DFT results

[HSE06+D3] potassium indium oxide (KInO₂) [R3̄m]: calculated bandgap energy = 4.0 eV
[hybrid DFT (HSE06)] BaSr₂MgSi₂O₈ [P3̄m1]: calculated bandgap energy = 6.7 eV
[r2SCANh] α-Ga₂O₃ [R3̄c]: calculated bandgap energy = 4.6 eV; vs lab value: band gap = 5.1 eV (α, corundum)
[DFT (r2SCAN)] Mg3Pd4Au [Cmmm]: calculated bandgap energy = 0.0 eV
[DFT (r2SCAN)] iron boride (FeB₂) [Pnma]: calculated bandgap energy = 0.5 eV
[G0W0 with spin-orbit coupling] wurtzite-derived Zn₂PN₃: calculated bandgap energy = 4.4 eV; vs lab value: optical gap = 3.7 eV (at an unstated temperature, by diffuse reflectance spectroscopy, on a powder)
[hybrid DFT (HSE06)] langasite-type La₃Ga₅ZrO₁₄: calculated bandgap energy = 5.6 eV
[hybrid DFT (HSE06)] copper mercury indium selenide (CuHg₂InSe₄) [I4̄]: calculated bandgap energy = 0.3 eV
[hybrid DFT (HSE06)] zinc platinum oxide (ZnPtO₃) [R3̄]: calculated bandgap energy = 3.3 eV
[hybrid DFT (HSE06)] stannite Cu₂BeSnS₄: calculated bandgap energy = 1.2 eV
[DD-r2SCANH with spin-orbit coupling] wolframite-type ScNbO₄: calculated bandgap energy = 5.8 eV; vs lab value: band gap = 4.8 eV (monoclinic wolframite-type, powder, UV-vis diffuse reflectance)
[hybrid DFT (HSE06)] γ-Sr₂GeSe₄: calculated bandgap energy = 2.8 eV; vs lab value: band gap = 2.0 eV (optical)